DFT results

With PBEsol, we obtain for Pb3HgTaP4 (space group P-43m) (at 8 gigapascals) a volume per atom of 24.9 Å³/atom.
With LDA, we obtain for CaZn3O4 (space group I-42m) (under uniaxial strain of +0.5% in the [100] direction) a volume per atom of 12.5 Å³/atom.
Calculations on SnSSe (space group P-3m1) (-0.8% biaxial strain in the (0001) plane) with PBE+D3(BJ) yield a volume per atom of 23.8 Å³/atom.
With PBE, we obtain for 10H-ZnS (space group P63mc) ((10-10) in-plane biaxial strain of -3%) a volume per atom of 19.5 Å³/atom. In the lab, unstrained ZnS (10-layer polytype, P63mc) shows a volume of 19.76 Å³/atom (diffraction).
With revPBE+D3(BJ), we obtain for ScAlO3 (space group R-3c) a volume per atom of 9.5 Å³/atom. Measurements on ScAlO3 (Pnma) find a volume of 9.30 Å³/atom (293 K, diffraction).
Calculations on NiPd3Ge4 (space group Pm) with PBE yield a volume per atom of 16.1 Å³/atom.
With PET-OMat-S (machine-learned potential), we obtain for hexagonal La2O2S ((11-20) in-plane biaxial strain of +2.4%) a volume per atom of 20.5 Å³/atom. When unstrained La2O2S (P-3m1) is measured, the volume is 19.70 Å³/atom (diffraction).
With PET-OMat-S+D3(BJ) (machine-learned potential), we obtain for cubic Rb2SnBr6 a volume per atom of 34.1 Å³/atom.
With PBEsol, we obtain for WMo (space group Ama2) (+1.6% biaxial strain in the (010) plane) a volume per atom of 16.1 Å³/atom.
Calculations on ordered Si0.5Ge0.2Sn0.3 (space group Cm) ((001) in-plane biaxial strain of +2%) with PBEsol yield a volume per atom of 24.8 Å³/atom.
With PET-MAD-S 1.6 (machine-learned potential), we obtain for CdBeSSe (space group Pmm2) a volume per atom of 20.8 Å³/atom.
With SevenNet-l3i5 (machine-learned potential), we obtain for Ga2PAs (space group Pm) a volume per atom of 22.1 Å³/atom.
With PBEsol, we obtain for orthorhombic MgGeN2 (space group Pna21) a volume per atom of 11.8 Å³/atom.
With PBE, we obtain for Pb2ScTe3F (space group I4mm) (at 3 GPa) a volume per atom of 30.6 Å³/atom.
Calculations on Zn3SSeTe (space group P3m1) with PBEsol yield a volume per atom of 23.0 Å³/atom.
Calculations on zeta phase FeZn13 with SevenNet-l3i5 (machine-learned potential) yield a volume per atom of 14.7 Å³/atom. As measured, it has a volume of 14.66 Å³/atom (293 K, diffraction).
With MACE-MPA-0 (machine-learned potential), we obtain for ordered PbSe0.5Te0.5 (space group Pmc21) ((100) in-plane biaxial strain of +1.5%) a volume per atom of 34.4 Å³/atom.
With GFN1-xTB (tight binding), we obtain for Mo3ReS6Se2 (space group P3m1) (remark: doubtful: it relaxed to a cell whose proportions differ from the given one's by over 8%) a volume per atom of 18.2 Å³/atom.
Calculations on Sr3PrMn4O12 (space group Amm2) with PBE+U yield a volume per atom of 11.7 Å³/atom.
With PET-OMat-S (machine-learned potential), we obtain for Hf2ZrMoO8 (space group P2) a volume per atom of 14.1 Å³/atom.
Calculations on graphite (C) (space group P63/mmc) ((0001) in-plane biaxial strain of +2%) with r²SCAN+rVV10 yield a volume per atom of 9.1 Å³/atom. In experiments on unstrained C (P63/mmc), the volume is 8.82 Å³/atom (diffraction).
Calculations on ordered Cd0.5Zn0.5O (space group P3m1) with PBE yield a volume per atom of 14.5 Å³/atom.
With PBEsol, we obtain for Pb2GaSbO6 (space group P4/mmm) ((100) in-plane biaxial strain of +2%) a volume per atom of 12.8 Å³/atom.
Calculations on trigonal Te with r2SCAN yield a volume per atom of 36.1 Å³/atom. In experiments on it, the volume is 33.99 Å³/atom (diffraction).
Calculations on LiCo6P4 (space group P-6m2) ((11-20) in-plane biaxial strain of -1%) with PBE yield a volume per atom of 11.1 Å³/atom.
With PBE, we obtain for Nb2CN (space group P4/mmm) a volume per atom of 11.0 Å³/atom.
With r2SCAN, we obtain for SrPd2P2 (space group I4/mmm) a volume per atom of 17.7 Å³/atom. Measurements on it find a volume of 17.48 Å³/atom (diffraction).
Calculations on Cs6ZnSnS6 (space group Cm) ((100) in-plane biaxial strain of -1.2%) with PET-MAD-S 1.6 (machine-learned potential) yield a volume per atom of 36.2 Å³/atom.
With PET-MAD-S 1.6 (machine-learned potential), we obtain for Ta3V3GaGe (space group R3) ((10-10) in-plane biaxial strain of -0.75%) a volume per atom of 15.2 Å³/atom.
Calculations on GeHf3O8 (space group P3) with MACE-MPA-0 (machine-learned potential) yield a volume per atom of 27.2 Å³/atom.
Calculations on PbZrN2 (space group P3m1) with LDA yield a volume per atom of 19.2 Å³/atom.
Calculations on Pb5Si2C3 (space group Cm) with PBEsol yield a volume per atom of 21.3 Å³/atom.